Relaxed structures from a DFT study of Fe on W's site in WO3 (P21/c)

They can include metastable forms and reference structures, such as a clean host or a free molecule. Learned potentials proposed many of the starting structures, and made any amorphous part.

A periodic cell (FeO48W15, charge -4, net moment 4 μB), relaxed in HSE06 with forces of up to 0.17 eV/Å left:
64
Lattice="0 -10.3897 0 10.5708 0 0.0118 5.0934 -5.1948 7.7434" pbc="T T T"
O 4.048 -6.745 0.038
O 9.208 -6.75 0.032
O 6.583 -3.657 0.012
O 3.955 -1.583 0.035
O 9.319 -1.588 0.04
Fe 1.252 -9.068 1.632
O 2.443 -10.628 1.717
O 7.686 -10.555 1.716
O 5.042 -10.171 1.725
O 10.245 -10.212 1.741
W 6.555 -9.161 1.678
O 2.43 -5.362 1.688
O 10.332 -4.965 1.723
W 1.282 -3.966 1.674
O 7.724 -5.319 1.807
O 5.06 -4.993 1.806
W 6.542 -3.856 1.761
O 2.838 -7.938 2.063
O 10.681 -7.513 2.079
O 8.053 -2.71 2.107
O 5.407 -2.368 2.103
W 3.806 -11.673 2.183
W 9.313 -11.671 2.199
O 8.038 -7.969 2.156
O 5.482 -7.587 2.199
W 3.955 -6.576 2.197
W 9.199 -6.543 2.2
O 2.774 -2.817 2.19
O 10.753 -2.413 2.205
O 6.509 -9.413 3.842
O 3.855 -11.361 3.911
O 9.164 -11.381 3.926
O 11.794 -9.333 3.859
O 3.805 -6.242 3.914
O 9.2 -6.234 3.925
O 11.793 -4.237 3.85
O 6.518 -4.061 3.884
O 10.278 -13.158 5.602
O 4.94 -13.116 5.582
O 7.665 -12.8 5.623
O 12.91 -12.833 5.583
W 6.471 -9.098 5.558
W 11.737 -9.136 5.566
O 4.979 -7.972 5.592
O 10.261 -7.958 5.638
O 7.637 -7.652 5.586
W 11.756 -3.905 5.564
O 12.906 -7.635 5.674
W 6.442 -3.918 5.689
O 5.274 -5.388 5.914
O 7.951 -5.076 5.944
W 9.079 -11.714 6.047
W 14.403 -11.7 6.049
O 10.595 -10.563 5.978
O 5.311 -10.545 6.03
O 7.936 -10.225 6.043
O 13.219 -10.232 5.999
O 10.598 -5.355 6.038
W 9.122 -6.506 6.054
W 14.363 -6.526 6.057
O 13.213 -5.039 6.055
O 6.409 -14.033 7.54
O 11.687 -13.981 7.713
O 6.415 -8.776 7.711

A periodic cell (FeO48W15, charge +2, net moment 4 μB), relaxed in DD-RSH-CAM with forces of up to 0.35 eV/Å left:
64
Lattice="0 -10.3897 0 10.5708 0 0.0118 5.0934 -5.1948 7.7434" pbc="T T T"
O 9.494 -6.804 0.043
O 3.741 -6.685 0.05
O 4.171 -1.53 0.015
O 9.133 -1.397 0.015
O 2.129 -9.747 0.387
O 2.28 -10.464 1.308
O 7.79 -5.306 1.455
O 5.103 -5.059 1.65
W 6.549 -4.064 1.616
O 10.349 -10.134 1.716
W 6.407 -9.004 1.673
W 1.112 -3.783 1.658
O 5.042 -10.261 1.776
O 10.322 -4.918 1.819
O 7.774 -10.422 1.889
O 5.314 -7.611 1.94
O 2.432 -5.214 1.887
O 2.753 -2.6 1.936
O 10.695 -2.243 1.947
O 7.955 -7.847 2.041
O 8.008 -2.751 2.097
W 9.025 -11.696 2.212
O 2.695 -7.933 2.224
W 3.701 -6.477 2.18
W 9.145 -6.512 2.206
W 4.129 -1.492 2.2
O 10.631 -7.451 2.288
O 5.502 -2.534 2.361
Fe 11.661 -8.902 2.492
O 6.634 -4.375 3.671
O 3.805 -11.471 3.843
O 6.412 -9.155 3.806
O 11.734 -3.866 3.809
O 9.165 -11.508 3.919
O 3.941 -6.229 3.874
O 8.972 -6.187 3.883
O 11.815 -9.685 4.103
W 6.622 -4.02 5.348
W 6.415 -8.948 5.521
O 10.34 -7.914 5.545
W 11.702 -3.729 5.528
O 5.105 -13.178 5.597
O 7.654 -13 5.605
O 13.004 -7.741 5.604
O 10.273 -13.051 5.724
O 12.993 -12.867 5.723
O 4.999 -7.839 5.691
O 7.708 -7.723 5.691
W 11.961 -9.159 5.793
O 13.102 -5.1 5.842
O 5.21 -10.489 5.883
O 7.762 -10.342 5.864
O 10.519 -5.27 5.857
W 9.292 -6.57 6.021
O 5.253 -5.217 6.049
O 7.835 -5.186 5.953
W 4.021 -11.805 6.073
W 9.056 -11.554 6.105
W 14.384 -6.327 6.067
O 10.442 -10.463 6.191
O 13.178 -10.348 6.235
O 11.661 -14.136 7.706
O 6.354 -8.913 7.688
O 11.599 -8.676 7.703

A periodic cell (FeO48W15, net moment 4 μB), relaxed in DD-RSH-CAM with forces of up to 0.18 eV/Å left:
64
Lattice="0 -10.3897 0 10.5708 0 0.0118 5.0934 -5.1948 7.7434" pbc="T T T"
O 1.324 -8.865 0.018
O 3.969 -6.666 0.035
O 4.04 -1.529 0.028
O 9.207 -1.507 0.033
O 9.226 -6.655 0.055
W 6.545 -4.055 1.647
O 2.591 -10.41 1.694
O 10.421 -10.266 1.73
W 6.539 -9.09 1.679
W 1.238 -3.925 1.665
O 7.861 -10.407 1.795
O 5.142 -10.275 1.773
Fe 1.273 -9.083 1.847
O 7.815 -5.28 1.811
O 2.529 -5.194 1.804
O 5.12 -5.101 1.77
O 10.422 -5.055 1.783
O 2.677 -7.877 2.068
O 7.929 -7.847 2.128
O 5.341 -7.672 2.075
O 10.582 -7.72 2.071
O 7.941 -2.703 2.104
O 2.658 -2.564 2.067
O 5.393 -2.51 2.096
O 10.647 -2.392 2.057
W 4.012 -11.786 2.21
W 9.119 -11.781 2.204
W 3.845 -6.591 2.19
W 9.256 -6.602 2.212
O 6.477 -9.302 3.842
O 11.786 -9.283 3.801
O 11.765 -4.05 3.828
O 3.973 -11.52 3.918
O 9.128 -11.512 3.909
O 3.857 -6.313 3.9
O 9.215 -6.295 3.92
O 6.478 -4.109 3.869
W 6.455 -8.985 5.541
W 11.759 -9.038 5.507
W 11.746 -3.789 5.537
O 12.98 -12.901 5.649
O 10.287 -7.959 5.65
O 4.983 -7.945 5.647
O 7.679 -7.696 5.638
O 12.952 -7.718 5.647
W 6.487 -3.848 5.573
O 10.282 -13.135 5.67
O 7.691 -12.912 5.658
O 5.015 -13.159 5.763
O 10.544 -10.539 5.926
O 13.161 -10.337 5.898
O 13.138 -5.12 5.944
O 5.273 -10.519 6.005
O 7.857 -10.309 5.958
O 5.252 -5.345 5.987
O 10.56 -5.32 5.978
O 7.869 -5.137 5.997
W 9.106 -11.601 6.073
W 14.438 -11.616 6.096
W 9.166 -6.435 6.072
W 14.389 -6.414 6.077
O 11.695 -14.068 7.718
O 11.696 -8.956 7.689
O 6.398 -8.868 7.705

A periodic cell (FeO48W15, net moment 2 μB), relaxed in DD-RSH-CAM with forces of up to 0.24 eV/Å left:
64
Lattice="0 -10.3897 0 10.5708 0 0.0118 5.0934 -5.1948 7.7434" pbc="T T T"
O 3.907 -6.715 0.031
O 4.088 -1.574 0.027
O 9.148 -1.567 0.021
O 9.263 -6.698 0.062
O 2.588 -10.516 1.619
O 10.355 -10.311 1.629
W 6.54 -4.022 1.645
W 6.533 -9.099 1.69
O 7.765 -5.315 1.726
O 5.083 -5.044 1.687
W 1.23 -3.93 1.672
O 7.815 -10.453 1.813
O 5.102 -10.242 1.782
O 2.492 -5.227 1.819
O 10.368 -5 1.787
Fe 1.27 -9.023 1.869
O 10.674 -2.36 2.044
O 7.973 -7.888 2.133
O 5.408 -7.615 2.065
O 10.618 -7.603 2.128
O 2.694 -2.606 2.083
O 5.435 -2.479 2.143
W 4.016 -11.792 2.228
W 9.118 -11.791 2.216
O 2.774 -7.887 2.154
W 3.895 -6.551 2.206
W 9.208 -6.562 2.228
O 7.973 -2.756 2.172
O 6.47 -9.294 3.842
O 6.463 -4.204 3.844
O 11.755 -4.04 3.828
O 3.935 -11.488 3.924
O 9.189 -11.467 3.906
O 11.755 -9.416 3.852
O 3.929 -6.242 3.902
O 9.133 -6.233 3.923
O 7.719 -12.918 5.522
W 6.452 -8.992 5.543
W 11.755 -9.041 5.534
W 6.505 -3.847 5.545
W 11.751 -3.796 5.538
O 4.985 -7.943 5.648
O 10.287 -7.944 5.603
O 12.959 -7.73 5.566
O 5.043 -13.145 5.718
O 10.3 -13.122 5.686
O 12.994 -12.912 5.655
O 7.678 -7.703 5.65
O 13.112 -5.138 5.939
O 5.262 -10.512 6.008
O 10.521 -10.521 6.027
O 7.838 -10.326 5.953
O 13.15 -10.341 5.979
O 5.228 -5.338 6.027
O 10.541 -5.311 5.972
O 7.854 -5.143 6.042
W 9.097 -11.61 6.078
W 14.436 -11.621 6.106
W 9.163 -6.44 6.082
W 14.388 -6.417 6.08
O 6.502 -14.019 7.645
O 11.701 -14.084 7.728
O 6.404 -8.877 7.711
O 11.709 -8.85 7.702

A periodic cell (FeO48W15, charge -1, net moment 3 μB), relaxed in DD-RSH-CAM with forces of up to 0.19 eV/Å left:
64
Lattice="0 -10.3897 0 10.5708 0 0.0118 5.0934 -5.1948 7.7434" pbc="T T T"
O 4.001 -6.675 0.025
O 9.179 -6.632 0.029
O 3.93 -1.497 0.006
O 9.329 -1.444 0.017
O 1.339 -9.014 0.138
W 6.55 -9.164 1.648
W 1.268 -3.973 1.645
O 5.176 -10.3 1.739
O 2.531 -5.276 1.749
O 10.446 -5.102 1.746
W 6.502 -3.937 1.658
O 7.87 -10.382 1.77
O 5.156 -5.105 1.805
O 2.544 -10.469 1.859
O 10.496 -10.283 1.895
Fe 11.795 -9.165 1.923
O 7.835 -5.176 1.867
O 10.582 -7.717 2.032
O 7.987 -2.588 2.023
O 5.349 -2.466 2.004
O 2.634 -7.903 2.095
O 7.904 -7.808 2.11
O 5.322 -7.702 2.081
O 2.69 -2.715 2.111
O 10.661 -2.503 2.1
W 3.823 -11.698 2.188
W 9.262 -11.718 2.198
W 3.856 -6.635 2.184
W 9.219 -6.586 2.195
O 6.482 -9.315 3.836
O 11.777 -9.233 3.83
O 11.771 -4.135 3.849
O 3.948 -11.534 3.916
O 9.148 -11.519 3.919
O 3.847 -6.319 3.895
O 9.223 -6.302 3.914
O 6.484 -3.987 3.855
W 6.453 -8.994 5.53
W 11.742 -3.8 5.541
O 10.271 -13.145 5.638
O 12.964 -12.89 5.615
W 11.763 -9.015 5.551
O 4.975 -7.958 5.63
O 7.659 -7.682 5.606
W 6.487 -3.83 5.557
O 7.667 -12.883 5.723
O 10.266 -7.955 5.677
O 12.947 -7.685 5.685
O 5.008 -13.163 5.814
O 10.565 -10.538 5.93
O 13.165 -10.306 5.885
O 5.285 -5.342 5.9
O 7.863 -5.107 5.943
O 5.276 -10.532 5.988
O 7.88 -10.295 5.953
O 10.554 -5.331 6
O 13.163 -5.106 5.963
W 9.123 -11.594 6.061
W 14.425 -11.613 6.067
W 9.149 -6.433 6.052
W 14.412 -6.398 6.055
O 11.695 -14.065 7.685
O 11.684 -8.951 7.668
O 6.415 -8.874 7.684

A periodic cell (FeO48W15, charge -1, net moment 3 μB), relaxed in DD-RSH-CAM with forces of up to 0.25 eV/Å left:
64
Lattice="0 -10.3897 0 10.5708 0 0.0118 5.0934 -5.1948 7.7434" pbc="T T T"
O 3.898 -6.753 0.022
O 9.192 -6.638 0.043
O 3.974 -1.521 0.025
O 10.403 -10.339 1.59
O 5.089 -5.072 1.644
W 6.469 -3.939 1.644
W 6.567 -9.152 1.672
W 1.279 -3.978 1.661
O 2.591 -10.533 1.787
O 7.911 -10.417 1.81
O 5.211 -10.301 1.766
O 2.488 -5.309 1.792
O 7.767 -5.226 1.823
O 10.39 -5.016 1.772
Fe 1.3 -9.069 1.873
O 5.397 -2.47 2.039
O 10.698 -2.402 2.037
O 7.939 -7.844 2.137
O 5.401 -7.66 2.052
O 10.57 -7.616 2.06
O 2.727 -2.755 2.131
W 9.175 -11.808 2.223
W 3.836 -11.717 2.201
O 2.764 -7.875 2.232
W 3.929 -6.586 2.216
W 9.181 -6.537 2.222
O 7.971 -2.702 2.19
O 6.486 -9.305 3.843
O 11.742 -4.09 3.842
O 3.925 -11.511 3.926
O 9.256 -11.466 3.912
O 11.669 -9.38 3.872
O 3.995 -6.22 3.909
O 9.172 -6.25 3.938
O 6.38 -4.148 3.855
O 7.705 -12.894 5.5
W 6.467 -9.009 5.542
O 12.95 -7.709 5.536
W 6.482 -3.804 5.548
W 11.762 -3.816 5.546
O 12.981 -12.906 5.63
W 11.736 -9.004 5.552
O 4.99 -7.947 5.646
O 7.666 -7.693 5.631
O 10.297 -13.136 5.686
O 10.257 -7.94 5.667
O 5.016 -13.138 5.774
O 7.857 -10.327 5.937
O 13.137 -10.317 5.933
O 13.128 -5.142 5.925
O 5.256 -10.511 5.995
O 10.537 -5.315 6.005
O 7.843 -5.115 5.989
W 9.122 -11.621 6.078
W 14.407 -11.595 6.083
O 10.528 -10.524 6.067
W 9.132 -6.411 6.075
W 14.417 -6.423 6.072
O 5.238 -5.326 6.069
O 11.744 -14.099 7.707
O 6.554 -13.994 7.651
O 6.442 -8.899 7.696
O 11.744 -8.847 7.683
O 14.246 -6.783 7.75

A periodic cell (FeO48W15, charge -3, net moment 5 μB), relaxed in DD-RSH-CAM with forces of up to 0.13 eV/Å left:
64
Lattice="0 -10.3897 0 10.5708 0 0.0118 5.0934 -5.1948 7.7434" pbc="T T T"
O 4.022 -6.695 0.013
O 9.232 -6.681 0.017
O 6.583 -3.71 0.02
O 3.977 -1.526 0.011
O 9.292 -1.544 0.012
O 2.527 -10.578 1.739
W 6.553 -9.18 1.674
Fe 1.253 -9.108 1.662
O 2.482 -5.318 1.744
W 1.28 -3.983 1.67
O 7.746 -10.494 1.783
O 10.306 -10.302 1.759
O 5.106 -10.238 1.786
O 7.784 -5.264 1.839
O 5.103 -5.047 1.823
O 10.393 -5.045 1.778
W 6.536 -3.893 1.76
O 2.771 -7.889 2.026
O 7.966 -7.899 2.1
O 5.418 -7.641 2.132
O 10.61 -7.607 2.05
O 2.718 -2.777 2.134
O 7.998 -2.657 2.087
O 5.362 -2.426 2.079
W 3.814 -11.7 2.191
W 9.305 -11.703 2.205
W 3.936 -6.595 2.196
W 9.199 -6.568 2.204
O 10.695 -2.493 2.154
O 3.845 -11.439 3.914
O 9.206 -11.448 3.931
O 6.512 -9.323 3.859
O 11.78 -9.293 3.882
O 3.834 -6.311 3.914
O 9.198 -6.313 3.927
O 11.795 -4.154 3.871
O 6.499 -4.056 3.908
O 10.253 -13.177 5.639
O 4.919 -13.126 5.609
O 12.911 -12.857 5.646
O 7.675 -12.805 5.61
W 6.456 -9 5.555
W 11.751 -9.023 5.568
O 4.964 -7.988 5.619
O 7.637 -7.669 5.642
W 11.743 -3.815 5.566
W 6.47 -14.156 5.692
O 10.242 -7.987 5.669
O 12.922 -7.664 5.677
O 5.275 -5.387 5.916
O 7.944 -5.104 5.91
O 10.598 -10.565 5.979
O 5.307 -10.548 5.988
O 7.915 -10.259 5.992
O 13.186 -10.278 5.964
O 10.608 -5.37 5.997
O 13.187 -5.074 6.002
W 9.126 -11.6 6.053
W 14.43 -11.617 6.057
W 9.148 -6.42 6.055
W 14.408 -6.411 6.059
O 6.42 -14.106 7.519
O 11.672 -14.078 7.703
O 6.397 -8.867 7.704

A periodic cell (FeO48W15, charge -5, net moment 1 μB), relaxed in DD-RSH-CAM with forces of up to 0.14 eV/Å left:
64
Lattice="0 -10.3897 0 10.5708 0 0.0118 5.0934 -5.1948 7.7434" pbc="T T T"
O 4.063 -6.678 0.012
O 9.19 -6.676 0.012
O 6.582 -3.79 0.037
O 3.909 -1.47 0.015
O 9.362 -1.49 0.021
Fe 1.265 -9.058 1.748
W 6.567 -9.122 1.686
O 2.476 -5.291 1.744
W 1.283 -3.927 1.683
O 2.526 -10.554 1.782
O 7.737 -10.502 1.768
O 10.317 -10.29 1.815
O 5.121 -10.232 1.775
O 10.392 -5.023 1.766
W 6.546 -3.868 1.817
O 2.784 -7.859 1.942
O 7.775 -5.299 1.875
O 5.097 -5.066 1.866
O 10.584 -7.594 1.986
O 8.002 -2.669 2.013
O 5.342 -2.433 2.003
O 7.972 -7.918 2.121
O 2.707 -2.751 2.147
W 3.82 -11.637 2.178
W 9.293 -11.643 2.192
O 5.416 -7.657 2.16
W 3.918 -6.571 2.184
W 9.226 -6.533 2.192
O 10.677 -2.487 2.171
O 6.513 -3.965 3.839
O 9.143 -11.456 3.925
O 3.89 -11.429 3.911
O 6.513 -9.359 3.861
O 11.783 -9.197 3.919
O 3.755 -6.356 3.912
O 9.258 -6.331 3.925
O 11.794 -4.179 3.865
O 4.966 -13.086 5.626
O 10.31 -13.132 5.643
O 12.937 -12.864 5.63
W 6.478 -9.096 5.568
W 11.734 -9.131 5.624
O 5.01 -7.952 5.635
O 7.663 -7.682 5.634
W 11.763 -3.901 5.571
O 7.694 -12.828 5.663
O 10.286 -7.925 5.75
W 6.442 -3.927 5.726
O 12.934 -7.664 5.792
O 5.236 -5.369 5.788
O 7.936 -5.107 5.809
O 10.561 -10.541 5.91
O 13.199 -10.265 5.925
W 9.082 -11.72 6.034
W 14.411 -11.695 6.04
O 5.286 -10.516 6
O 7.909 -10.254 6.005
W 9.124 -6.493 6.041
W 14.374 -6.527 6.044
O 10.571 -5.32 6.003
O 13.188 -5.065 6.008
O 6.417 -14.176 7.481
O 11.686 -14.039 7.715
O 6.404 -8.827 7.715

A periodic cell (FeO48W15, charge -5, net moment 5 μB), relaxed in DD-RSH-CAM with forces of up to 0.23 eV/Å left:
64
Lattice="0 -10.3897 0 10.5708 0 0.0118 5.0934 -5.1948 7.7434" pbc="T T T"
O 4.085 -6.64 0.044
O 9.174 -6.648 0.037
O 3.942 -1.499 0.039
O 9.332 -1.499 0.047
O 6.577 -3.754 0.055
Fe 1.248 -9.054 1.649
W 6.557 -9.176 1.687
W 1.277 -3.979 1.683
O 2.484 -10.572 1.784
O 7.72 -10.527 1.774
O 5.08 -10.213 1.767
O 10.28 -10.243 1.812
O 2.464 -5.323 1.756
O 10.362 -4.998 1.768
W 6.537 -3.851 1.792
O 7.759 -5.29 1.884
O 5.089 -5.027 1.886
O 2.807 -7.885 1.972
O 10.628 -7.538 2.001
O 8.027 -2.68 2.049
O 7.995 -7.939 2.112
O 5.447 -7.628 2.144
O 2.737 -2.777 2.13
O 5.375 -2.398 2.051
O 10.722 -2.447 2.149
W 3.799 -11.676 2.175
W 9.314 -11.679 2.191
W 3.959 -6.579 2.187
W 9.179 -6.547 2.191
O 6.495 -9.347 3.836
O 11.782 -9.203 3.827
O 11.779 -4.162 3.84
O 3.867 -11.45 3.897
O 9.16 -11.48 3.913
O 3.805 -6.349 3.905
O 9.21 -6.324 3.913
O 6.514 -3.972 3.887
W 11.741 -9.103 5.532
O 12.98 -12.913 5.639
W 6.476 -9.123 5.556
O 7.705 -7.725 5.641
W 11.761 -3.93 5.561
O 10.355 -13.086 5.669
O 5.015 -13.033 5.663
O 7.748 -12.869 5.698
O 5.059 -7.899 5.656
O 10.339 -7.88 5.708
O 12.984 -7.713 5.742
W 6.451 -3.897 5.703
O 5.197 -5.308 5.847
O 10.528 -10.474 5.891
O 13.136 -10.301 5.898
O 7.886 -5.144 5.868
O 5.227 -10.471 5.975
O 7.867 -10.303 5.98
O 10.519 -5.285 5.978
O 13.142 -5.121 5.985
W 9.119 -11.713 6.056
W 14.377 -11.698 6.056
W 9.099 -6.509 6.058
W 14.398 -6.527 6.063
O 6.417 -14.142 7.538
O 11.692 -14.069 7.724
O 6.414 -8.866 7.721

A periodic cell (FeO48W15, charge -2, net moment 2 μB), relaxed in DD-RSH-CAM with forces of up to 0.17 eV/Å left:
64
Lattice="0 -10.3897 0 10.5708 0 0.0118 5.0934 -5.1948 7.7434" pbc="T T T"
O 4.074 -6.628 0.018
O 9.16 -6.633 0.018
O 3.931 -1.503 0.008
O 9.298 -1.492 0.018
O 1.309 -8.996 0.085
W 1.272 -3.951 1.647
O 5.185 -10.312 1.746
Fe 1.284 -9.103 1.718
W 6.56 -9.141 1.651
O 10.464 -5.14 1.744
W 6.562 -3.892 1.686
O 7.84 -10.416 1.758
O 2.546 -5.242 1.751
O 2.57 -10.452 1.853
O 10.472 -10.362 1.868
O 7.832 -5.213 1.895
O 5.178 -5.111 1.882
O 2.673 -7.841 2.001
O 10.556 -7.738 2.008
O 7.93 -2.612 2.026
O 5.299 -2.503 2.024
O 7.902 -7.835 2.105
O 5.329 -7.72 2.098
O 2.635 -2.679 2.104
O 10.593 -2.575 2.109
W 3.833 -11.675 2.182
W 9.288 -11.661 2.186
W 3.901 -6.578 2.188
W 9.236 -6.578 2.192
O 6.489 -9.335 3.844
O 11.789 -9.193 3.798
O 3.94 -11.517 3.915
O 9.128 -11.511 3.915
O 3.829 -6.334 3.913
O 9.252 -6.328 3.917
O 11.772 -4.154 3.853
O 6.49 -3.981 3.975
W 6.457 -9 5.534
W 11.753 -9.011 5.507
W 11.74 -3.809 5.542
O 10.255 -13.165 5.628
O 12.933 -12.876 5.61
O 4.971 -7.972 5.622
O 7.652 -7.681 5.607
O 10.255 -7.979 5.679
O 12.933 -7.678 5.693
W 6.466 -3.809 5.681
O 4.958 -13.155 5.783
O 7.662 -12.862 5.797
O 10.588 -10.551 5.877
O 13.17 -10.292 5.865
O 7.905 -5.114 5.931
O 5.285 -10.54 5.997
O 7.897 -10.281 5.966
O 5.285 -5.367 5.952
O 10.584 -5.355 6.01
O 13.177 -5.092 5.976
W 9.134 -11.593 6.053
W 14.417 -11.605 6.059
W 9.147 -6.424 6.053
W 14.405 -6.411 6.058
O 11.687 -14.054 7.684
O 11.68 -8.983 7.7
O 6.402 -8.866 7.681

A periodic cell (FeO48W15, charge -2, net moment 4 μB), relaxed in DD-RSH-CAM with forces of up to 0.24 eV/Å left:
64
Lattice="0 -10.3897 0 10.5708 0 0.0118 5.0934 -5.1948 7.7434" pbc="T T T"
O 4.011 -6.706 0.008
O 9.19 -6.688 0.027
O 9.309 -1.521 0.011
W 6.545 -9.193 1.662
O 2.522 -5.274 1.746
O 10.408 -5.079 1.747
W 1.261 -4 1.657
W 6.553 -3.869 1.66
O 2.578 -10.528 1.761
O 7.781 -10.475 1.774
O 5.141 -10.287 1.757
O 10.349 -10.323 1.805
O 7.795 -5.241 1.789
O 5.151 -5.067 1.773
Fe 1.267 -9.094 1.881
O 7.952 -2.653 2.04
O 5.339 -2.47 2.021
O 7.934 -7.882 2.138
O 2.751 -7.833 2.089
O 5.396 -7.674 2.122
O 10.57 -7.615 2.079
W 3.809 -11.72 2.202
W 9.307 -11.693 2.203
W 3.959 -6.571 2.203
W 9.16 -6.566 2.217
O 2.673 -2.736 2.156
O 10.648 -2.53 2.151
O 6.491 -4.067 3.84
O 3.908 -11.494 3.931
O 9.177 -11.476 3.928
O 6.49 -9.346 3.859
O 11.785 -9.31 3.892
O 3.893 -6.263 3.918
O 9.149 -6.251 3.936
O 11.777 -4.176 3.871
W 6.496 -3.799 5.547
O 10.281 -13.157 5.638
O 12.955 -12.887 5.614
O 7.685 -12.848 5.597
W 6.455 -9.011 5.55
W 11.749 -8.992 5.583
O 4.962 -7.984 5.622
O 10.242 -7.953 5.639
O 7.632 -7.668 5.616
W 11.753 -3.82 5.559
O 5 -13.162 5.741
O 12.935 -7.663 5.653
O 5.292 -5.359 5.926
O 5.289 -10.551 6.01
O 10.577 -10.542 5.974
O 7.894 -10.28 5.983
O 13.181 -10.287 5.954
O 10.557 -5.347 6.015
O 7.879 -5.08 5.986
O 13.173 -5.101 5.995
W 9.135 -11.599 6.052
W 14.409 -11.605 6.074
W 9.13 -6.423 6.059
W 14.432 -6.406 6.057
O 6.455 -14.092 7.629
O 11.691 -14.072 7.696
O 6.401 -8.863 7.696
O 11.681 -8.886 7.667
O 9.037 -6.742 7.746

A periodic cell (FeO48W15, charge +1, net moment 1 μB), relaxed in DD-RSH-CAM with forces of up to 0.34 eV/Å left:
64
Lattice="0 -10.3897 0 10.5708 0 0.0118 5.0934 -5.1948 7.7434" pbc="T T T"
O 3.794 -6.649 0.097
O 9.189 -1.307 0.078
O 2.315 -9.207 0.24
O 2.212 -10.088 1.01
O 7.864 -5.341 1.491
W 6.674 -4.012 1.625
W 6.367 -9.037 1.687
W 11.654 -3.795 1.675
O 4.895 -10.273 1.754
O 10.613 -7.619 1.808
O 5.209 -5.12 1.766
O 10.41 -5.055 1.765
O 7.59 -10.506 1.91
O 2.554 -5.036 1.914
O 2.562 -2.351 1.899
O 7.896 -7.912 2.029
O 5.22 -7.695 2.019
O 7.908 -2.726 2.029
O 10.523 -2.41 2.014
O 10.26 -10.148 2.148
W 9.171 -6.615 2.081
W 4.077 -11.868 2.218
W 9.108 -11.503 2.266
W 3.743 -6.383 2.26
O 5.354 -2.624 2.302
O 2.532 -7.693 2.398
Fe 11.601 -8.877 2.504
O 6.669 -4.329 3.715
O 6.362 -9.21 3.839
O 9.171 -6.378 3.788
O 11.717 -3.92 3.812
O 3.83 -11.511 3.906
O 9.027 -11.582 3.982
O 12.057 -9.643 4.033
O 3.993 -6.149 3.96
W 6.67 -4.053 5.393
W 6.407 -8.962 5.55
O 10.368 -8.009 5.49
W 11.681 -3.755 5.529
O 5.109 -13.22 5.592
O 7.717 -7.738 5.641
O 10.236 -13.114 5.73
O 7.645 -12.997 5.71
O 12.951 -12.882 5.679
O 5.001 -7.844 5.723
O 13.023 -7.711 5.694
W 12.004 -9.17 5.755
O 5.241 -10.526 5.924
O 7.789 -10.32 5.93
O 10.578 -5.357 5.85
O 7.932 -5.229 5.874
O 13.145 -5.07 5.896
W 4.026 -11.839 5.994
W 9.329 -6.645 5.991
W 9.057 -11.567 6.135
O 10.492 -10.533 6.074
W 14.409 -6.307 6.119
O 5.329 -5.238 6.118
O 13.214 -10.353 6.19
O 11.59 -14.146 7.718
O 14.433 -12.022 7.701
O 6.349 -8.88 7.691
O 11.594 -8.797 7.669
O 9.286 -6.81 7.711

A periodic cell (FeO48W15, charge +1, net moment 3 μB), relaxed in DD-RSH-CAM with forces of up to 0.47 eV/Å left:
64
Lattice="0 -10.3897 0 10.5708 0 0.0118 5.0934 -5.1948 7.7434" pbc="T T T"
O 9.469 -6.863 0.043
O 9.143 -1.387 0.03
O 3.786 -6.67 0.057
O 2.551 -9.187 0.213
O 2.305 -10.072 0.952
O 7.84 -5.341 1.454
W 6.681 -4.007 1.615
W 6.367 -9.043 1.687
O 5.194 -5.085 1.714
W 11.65 -3.817 1.677
O 4.911 -10.257 1.8
O 10.387 -5.058 1.806
O 7.608 -10.507 1.891
O 10.313 -10.231 1.859
O 2.532 -5.091 1.901
O 2.589 -2.399 1.904
O 7.921 -7.92 2.033
O 5.285 -7.654 1.997
O 10.536 -2.438 2.003
O 7.93 -2.735 2.062
W 4.081 -11.878 2.238
W 9.113 -11.516 2.207
W 9.136 -6.589 2.194
W 3.767 -6.388 2.221
O 2.657 -7.784 2.271
O 10.596 -7.556 2.292
O 5.381 -2.602 2.326
Fe 11.668 -8.986 2.403
O 6.648 -4.378 3.697
O 6.379 -9.203 3.836
O 11.757 -3.898 3.82
O 3.806 -11.527 3.916
O 9.129 -11.477 3.93
O 3.983 -6.168 3.929
O 8.962 -6.245 3.871
O 11.88 -9.654 4.068
W 6.635 -4.035 5.363
W 6.4 -8.969 5.55
O 10.34 -7.959 5.536
W 11.683 -3.756 5.536
O 5.096 -13.21 5.601
O 7.65 -12.996 5.615
O 13.012 -7.731 5.619
O 10.245 -13.084 5.699
O 4.991 -7.856 5.703
O 7.698 -7.741 5.687
O 12.962 -12.888 5.756
W 11.98 -9.165 5.766
O 10.53 -5.312 5.834
O 5.222 -10.528 5.926
O 7.772 -10.34 5.898
O 7.852 -5.211 5.941
O 13.111 -5.092 5.882
W 9.289 -6.612 6.013
W 4.014 -11.836 6.069
W 9.064 -11.562 6.105
O 10.473 -10.497 6.136
W 14.392 -6.323 6.082
O 5.28 -5.23 6.102
O 13.2 -10.363 6.199
O 11.578 -14.16 7.715
O 6.332 -8.918 7.69
O 11.618 -8.733 7.669
O 9.271 -6.751 7.74
